DFT results

1. SnMgS2 in P4mm, pressure: 2 GPa: MS2 calculated E_gap 0.20 eV
2. ordered CdSe0.5Te0.5 in R3m: r2SCAN calculated E_gap 0.55 eV
3. CuGeO2, sheet, on the lattice of CuSnO2: revPBE (remark: doubtful) density of electronic states g(E) within roughly 0.2 eV on either side of the Fermi level 0.248 states/eV per atom
4. wurtzite magnesium oxide in P63mc: GW (G0W0 from PBE) calculated E_gap 5.64 eV [measured: MgO (rock salt, Fm-3m): band gap 7.7 eV]
5. YBaCuFeO5 in P4mm, under biaxial strain of -0.5% in the (001) plane: PBE (remark: doubtful) strain perpendicular to the (001) plane 0.664 %
6. GaInSb2 in C2/m: PBE density of electronic states g(E) within roughly 0.2 eV on either side of the Fermi level 0.416 states/eV per atom, average Fermi velocity 9.556 10⁵ m/s
7. silver copper sulfide (AgCuS) in Pnma: PET-OMAD-S (machine-learned potential) E_form -0.12 eV atom⁻¹
8. SrMg2Sb2 in P-3m1: PBE bulk modulus K 38 GPa
9. ordered NaTa0.5Nb0.5O3 in Cm: HSE06@PBE calculated E_gap 4.05 eV
10. HfVO4 in P4/mmm: PBEsol density of electronic states g(E) within roughly 0.2 eV on either side of the Fermi level 0.385 states/eV per atom, spin polarization around the Fermi energy 100 %, maximum local spin moment 1.078 μ_B
11. barium disilicide (BaSi2) in P6/mmm, pressure: 1.5 GPa: PBEsol V/N 23.6 Å^3/atom [measured: BaSi2 (P6/mmm) at ambient pressure: volume 26.87 Å³/atom (diffraction)]
12. PbSi5N8 in F-43m: GFN1-xTB (tight binding) direction-averaged hole mass mh (harmonic mean) 0.713 m₀, polycrystalline shear modulus in the Voigt-Reuss-Hill approximation 136.7 GPa, Young's modulus (Voigt–Reuss–Hill average) 334.2 GPa, C11 356.4 GPa, C12 122.9 GPa
13. NbWP2Cl2 in P-6m2: LDA (remark: doubtful: the k-mesh, or the interpolation on it, may be too coarse) density of electronic states g(E) within roughly 0.2 eV on either side of the Fermi level 0.548 states/eV per atom
14. iron pyroborate (Fe2B2O5) in P-1: PBE+U maximum local spin moment 3.760 μ_B
15. Ba2TaSnO6 in P4/mmm: SevenNet-0 (machine-learned potential) V/N 14.9 Å^3/atom
16. RhPtNi3Al10 in Pm: r2SCAN V/N 15.8 Å^3/atom
17. Ta2Nb3C5 in P-6m2: PET-MAD-S 1.6 (machine-learned potential) V/N 11.7 Å^3/atom
18. γ-H2CdO2, ε_[100] = -2%, uniaxial: LDA V/N 9.3 Å^3/atom [measured: unstrained H2CdO2 (Cm): volume 9.85 Å³/atom (diffraction)]
19. ScTi4TaGa8 in C2/m, ε_[001] = -3%, uniaxial: PET-MAD-S 1.6 (machine-learned potential) E_strained − E_unstrained 7.119 meV/atom, uniaxial stress (+ tensile, − compressive) -4.701 GPa
20. tungsten disulfide (WS2) in P63/mmc, ε_[1-100] = +1.5%, uniaxial: LDA V/N 17.2 Å^3/atom [measured: unstrained WS2 (P63/mmc): volume 17.68 Å³/atom (diffraction)]
21. ordered K0.5Na0.5Cl in R-3m: PBE (remark: without LO-TO splitting) top zone-centre optical mode 178 cm-1
22. AlB2As3 in P-6m2, pressure: 8 GPa: PBE+D3(BJ) V/N 15.6 Å^3/atom
23. Sc2V2GeSi in P4mm: r2SCAN density of electronic states g(E) within roughly 0.2 eV on either side of the Fermi level 0.565 states/eV per atom, spin polarization around the Fermi energy 27.46 %, maximum local spin moment 0.220 μ_B
24. ordered SnS0.5Te0.5 in R-3m: PBE V/N 29.1 Å^3/atom